crystal; symmetry; system; method; remark; result; measured
Mg2O8V3; P31c; -; PBE+U; -; magnetic moment 0.23 μB per atom; -
Al2BiO6Sc; P4/mmm; -; LDA; -; B0 223 GPa; -
BeZn2; Amm2; +1% biaxial strain in the (100) plane; MACE-MPA-0 (machine-learned potential); -; cell volume per atom 12.5 Å³/atom; -
CdO6Sn2Zn; R3; ordering with R3 symmetry, 100% of pairs unlike; HSE06@PBE; -; calculated Eg 2.67 eV; -
ordered Si0.5Ge0.5; P3m1; -; PW91; -; cell volume per atom 22.1 Å³/atom; -
AlGaIn2Sb4; R3m; -; PET-OMat-S (machine-learned potential); -; cell volume per atom 33.3 Å³/atom; -
cubic perovskite CsI3Sn; -; uniaxial strain ε = +1.2% along [111]; HSE06@PBE; -; calculated direct band gap 0.832 eV; -
Ag12Sn3Sb; Pmm2; -4.5% uniaxial strain along [100]; LDA; -; density of electronic states g(E) within roughly 0.4 eV on either side of the Fermi level 0.260 states/eV per atom; -
GeMgSe2; P3m1; -; PBE; doubtful: the gap is so narrow that the bands may be crossed or inverted; calculated direct band gap 0.497 eV; -
Ti3P-type SiTa3; -; uniaxial strain ε = +0.8% along [001]; r2SCAN; -; "density of electronic states g(E) within roughly 0.4 eV on either side of the Fermi level 0.534 states/eV per atom; total energy per atom referenced to zero strain 0.762 meV atom⁻¹; uniaxial tensile stress (negative in compression) 1.920 GPa"; -
cubic CV; -; -; PET-OMat-S (machine-learned potential); -; cell volume per atom 9.0 Å³/atom; volume 9.14 Å³/atom (diffraction)
Se; Pmma; (001) biaxial strain, ε = -1.5%; r2SCAN+D3(BJ); -; "density of electronic states g(E) within roughly 0.2 eV on either side of the Fermi level 0.396 states/eV per atom; average electron speed at the Fermi level 10.92 10⁵ m/s; mean in-plane stress σ∥ (positive = tensile) -2.506 GPa"; -
cubic perovskite GeO3Pb; -; uniaxial strain ε = -1% along [001]; PBEsol; -; "total energy per atom referenced to zero strain 0.727 meV atom⁻¹; uniaxial tensile stress (negative in compression) -2.120 GPa"; -
GeO6Si2; C222; pressurized to 12 GPa; PBE0@PBE; -; calculated direct band gap 7.542 eV; -
Sn2Si3C5; R3m; +1% biaxial strain in the (10-10) plane; PBEsol; -; cell volume per atom 12.7 Å³/atom; -
Pb2Sc2Se5; P-3m1; -; rev-vdW-DF2; -; enthalpy of formation -1.14 eV atom⁻¹; -